HSE06 gives orthorhombic Ag3PTe4 (Pmn21) a calculated least direct gap of 0.64 eV.
HSE06 predicts that trigonal NaGeSbTe3 (P3m1) has a calculated least direct gap of 1.35 eV and a calculated band gap with spin-orbit coupling of 0.79 eV.
HSE06 gives tetragonal ordered Hg0.75Zn0.25Se (I-42m) a calculated least direct gap of 0.39 eV and a calculated band gap with spin-orbit coupling of 0.26 eV.
HSE06 predicts that tetragonal CuIn2AsTe2 (I-4m2) has a calculated least direct gap of 0.63 eV and a calculated band gap with spin-orbit coupling of 0.42 eV.
HSE06 gives monoclinic Li3LuBr6 (C2) a calculated least direct gap of 5.85 eV and a calculated band gap with spin-orbit coupling of 5.61 eV.
HSE06 predicts that orthorhombic LiTiO(AsO4) (lithium titanyl arsenate) (Pnma) has a calculated least direct gap of 5.36 eV.
HSE06 gives Bi4O4Se3 (Amm2) a calculated least direct gap of 1.60 eV, a calculated band gap with spin-orbit coupling of 0.66 eV, a density of 8.71 g/cm³ and an energy above competing phases of 51 meV/atom.
HSE06 predicts that trigonal Ca9Sn3O2 (P-3m1) has a calculated least direct gap of 0.63 eV.
HSE06 predicts that monoclinic ZrTeS (P21/m) has a calculated least direct gap of 0.64 eV.
HSE06 gives Mg3WO6 (P21/c) a calculated least direct gap of 4.78 eV, a calculated band gap with spin-orbit coupling of 4.69 eV, a density of 5.75 g/cm³ and an energy above competing phases of 64 meV/atom.
Measurements on SrSiO3 (C2/c) find a density of 3.65 g/cm³ (monoclinic). HSEsol gives α-strontium metasilicate a calculated least direct gap of 6.48 eV, a density of 3.74 g/cm³ and an energy above competing phases of -59 meV/atom.
HSE06 predicts that monoclinic SiSeS (P21/c) has a calculated least direct gap of 3.69 eV.
HSE06 predicts that orthorhombic K2ZrO3 (potassium metazirconate) (Pnma) has a calculated least direct gap of 5.29 eV and a calculated band gap with spin-orbit coupling of 5.28 eV.
HSE06 predicts that orthorhombic NbSiO4 (Pnma) has a calculated least direct gap of 2.19 eV and a calculated band gap with spin-orbit coupling of 2.10 eV.
HSE06 gives CaZr4(PO4)6 (R-3) a calculated least direct gap of 6.34 eV and a calculated band gap with spin-orbit coupling of 6.34 eV.
HSE06 predicts that rhombohedral CaGa2Sb2O7 (R32) has a calculated least direct gap of 4.53 eV.
r2SCANh gives Ba5Bi2O2 (Pnma) a calculated least direct gap of 1.65 eV, a calculated band gap with spin-orbit coupling of 1.16 eV, a density of 5.83 g/cm³ and an energy above competing phases of 30 meV/atom.
HSE06 predicts that inverse spinel magnesium gallium oxide (Imma) has a calculated least direct gap of 4.53 eV.
When BaTa2O6 (orthorhombic) is measured, the band gap is 4.1 eV. When BaTa2O6 (tetragonal, P4/mbm) is measured, the band gap is 3.8 eV. HSE06 predicts that trigonal BaTa2O6 (barium metatantalate) (P-31m) has a calculated least direct gap of 6.13 eV and a calculated band gap with spin-orbit coupling of 5.92 eV.
In experiments on Cu2S (P43212), the density is 5.93 g/cm³ (tetragonal, quenched high-pressure form, specific gravity). In experiments on Cu2S (γ (chalcocite), P21/c), the smallest direct gap is 1.83 eV (film, 300 K, transmission and reflection). HSE06 gives Cu2S (P43212) a calculated least direct gap of 1.56 eV, a density of 5.83 g/cm³ and an energy above competing phases of 20 meV/atom.
HSE06 predicts that monoclinic KCu4AsS4 (P21) has a calculated least direct gap of 2.29 eV and a calculated band gap with spin-orbit coupling of 2.23 eV.
r²SCAN gives arsenopyrite-type rhodium diantimonide a calculated least direct gap of 0.18 eV.
HSE06 predicts that monoclinic Ba2YCoO5 (P21/c) has a calculated least direct gap of 3.35 eV.
HSE06 gives monoclinic YCuSe2 (P21/c) a calculated least direct gap of 1.79 eV and a calculated band gap with spin-orbit coupling of 1.70 eV.
HSE06 predicts that trigonal Ca3Cu2Sn2P4 (P-3m1) has a calculated least direct gap of 0.96 eV and a calculated band gap with spin-orbit coupling of 0.23 eV.
HSE06 gives orthorhombic HoMoB4 (Pbam) (remark: 4f levels left out) a calculated least direct gap of 0.63 eV.
r2SCAN+U predicts that tetragonal NiTaO4 (I41md) has a calculated least direct gap of 0.94 eV and a calculated band gap with spin-orbit coupling of 0.84 eV.
HSE06 gives monoclinic CaYSbSe4 (P2/m) a calculated least direct gap of 1.55 eV and a calculated band gap with spin-orbit coupling of 1.23 eV.
HSE06 predicts that stannite Cu2CdSiTe4 has a calculated least direct gap of 1.28 eV and a calculated band gap with spin-orbit coupling of 1.06 eV.
HSE06 predicts that rhombohedral Ga2V3O8 (R-3m) has a calculated least direct gap of 1.13 eV.
In the lab, LaScO3 (Pnma) shows a band gap of 6.0 eV (onset of optical conductivity). HSE06 predicts that orthorhombic LaScO3 (Pnma) has a calculated least direct gap of 5.85 eV.
HSE06 predicts that trigonal Sr4Ru2O9 (P321) has a calculated least direct gap of 2.76 eV.